First-principles data

Formula & Space group & Method & Remark & V/N [Å3/atom] & observed \\
\hline
zirconium tetrachloride (ZrCl$_{4}$) & P2/c, monoclinic & PET-OMat-S+D3(BJ) (machine-learned potential) & - & 27.6 & volume 27.82 Å³/atom (diffraction) \\
Hg$_{2}$SSe & P3m1, trigonal & PBEsol & doubtful & 27.3 & - \\
AgZr$_{2}$ & Cmmm, orthorhombic & PBE & - & 21.0 & AgZr2 (I4/mmm): volume 21.08 Å³/atom (diffraction) \\
AlB$_{4}$N$_{3}$As$_{2}$ & Cm, monoclinic & GFN1-xTB (tight binding) & doubtful: it relaxed to a cell whose proportions differ from the given one's by over 8% & 12.2 & - \\